Computed values

Task: estimate the rVV10 result for antimony on the tellurium site in hexagonal S2Te2WZr (space group P-6m2, no. 187) (1-in-8 replacement).
Answer: substitutional energy 1.11 eV

Experimentally, bulk AlPt (P213) has a band gap of 0 eV (a metal, no gap).
Q: What does DFT (LDA) give for B2 AlPt(1 1 0) surface (space group Pm-3m, no. 221) (4.3 Å thin film)?
A: The calculated bandgap energy is 0.00 eV.

Task: estimate the PBE+U result for a freestanding sheet of Br2CdCl2Mn.
Answer: net magnetic moment μ 0.83 μB per atom

As measured, Fe (δ, Im-3m) has a mean surface energy of 2.08 J/m² (at the melting point).
Q: What does EAM (force field) give for cubic Fe(1 1 1) surface (space group Fm-3m, no. 225) (9.8 Å thin film)?
A: The surface energy γ is 1.25 J m-2.

Q: What does MACE-MPA-0+D3(BJ) (machine-learned potential) give for a neutral O vacancy (site 1 of 2) in MgZnSn2O6 (space group R3) (40-atom cell, from the pure elements)?
A: The formation energy E_f is 4.49 eV.

Q: What does DFT-PBE give for titanium on the tantalum site (site 3 of 3) in monoclinic C6NbTa5 (space group P2/m, no. 10) (1-in-10 replacement)?
A: The substitutional energy is -0.81 eV.

Q: What does DFT-PBEsol give for orthorhombic SSeSn(1 1 0) surface (space group Imma, no. 74) (8.0 Å thin film)?
A: The surface energy γ is 0.33 J m-2.

Q: What does DFT-PBEsol give for cubic N4Sc3Ti (space group Pm-3m, no. 221) (remark: doubtful: it includes the strain energy of another functional's geometry)?
A: The mixing enthalpy with respect to Fm-3m ScN and Fm-3m TiN is 12.16 meV atom⁻¹.

Task: estimate the DFT-PBE result for monoclinic Ga2STe2 (space group Cc, no. 9).
Answer: formation enthalpy -0.41 eV atom⁻¹

Q: What does DFT-PBEsol give for rhombohedral Ga4InSb5(11-20) surface (space group R3m, no. 160) (8.8 Å thin film)?
A: The calculated bandgap energy is 0.53 eV.

Q: What does DFT-PBEsol give for chlorine on the tellurium site (next to 2 Hf and 1 Sn) in orthorhombic HfSnTe4 (space group Imma, no. 74) (x_Cl = 6.25%) (remark: doubtful: the k-mesh, or the interpolation on it, may be too coarse)?
A: The N(E) within ~0.4 eV of E_F is 0.407 states/eV per atom.

Task: estimate the DFT-PBE result for orthorhombic NbO5Ta(1 0 0) surface (space group Pmn2_1, no. 31) (9.6 Å thin film).
Answer: surface energy γ 0.70 J m-2

Task: estimate the DFT (LDA) result for antimony on the germanium site (site 5 of 5) in monoclinic CGe (space group Cm, no. 8) (1-in-15 replacement) (remark: doubtful).
Answer: M_tot per cell 0.000 μ_B and largest local magnetic moment (spin contribution) 0.000 μ_B

Q: What does r²SCAN+rVV10 give for tetragonal Al7CuLa2 (space group P4mm, no. 99)?
A: The N(E) within ~0.4 eV of E_F is 0.359 states/eV per atom.

Q: What does SevenNet-0 (machine-learned potential) give for the neutral indium vacancy (site 1 of 3) in monoclinic GaIn3N7Sc3 (space group Cm, no. 8) (42-site supercell, all Δμ = 0 relative to the elemental phases)?
A: The formation energy E_f is 1.24 eV.

Q: What does DFT-PBEsol give for monoclinic O4SiTi(0 0 1) surface (space group P2/c, no. 13) (4.5 Å thin film)?
A: The avg. NN distance r_NN is 1.762 Å, the vertical distance between the film's topmost and bottommost nuclei is 3.187 Å and the smallest interatomic separation is 1.657 Å.